With PBEsol, we obtain for Ta2Nb2VMoN6 (P-6) a mean atomic volume of 10.8 Å³ per atom.
With PBEsol, we obtain for ordered CdS₀.₈Se₀.₂ (Imm2, orthorhombic) (+1.2% uniaxial strain along [001]) a mean atomic volume of 25.5 Å³ per atom.
With PBEsol, we obtain for Mg2CuZnO4 (P4/mmm) a mean atomic volume of 9.4 Å³ per atom.
Calculations on In2Ga3N2As3 (Imm2) (+0.5% uniaxial strain along [100]) with PET-MAD-S 1.6 (machine-learned potential) yield a mean atomic volume of 19.5 Å³ per atom.
Calculations on TiNi (P-6m2, hexagonal) (at 7.5 GPa) with PET-OMat-S (machine-learned potential) yield a mean atomic volume of 13.0 Å³ per atom. Experiment gives TiNi (P21/m) at ambient pressure a volume of 13.68 Å³/atom (diffraction).
With PET-MAD-S 1.6 (machine-learned potential), we obtain for CsCl-type CuZr (+1% biaxial strain in the (111) plane) a mean atomic volume of 17.4 Å³ per atom.
Calculations on Li₃GdBr₆ (C2/c, monoclinic) with PBE+U yield a mean atomic volume of 27.8 Å³ per atom.
With rVV10, we obtain for TaSi4C3Ge2 (P3m1) a mean atomic volume of 14.7 Å³ per atom.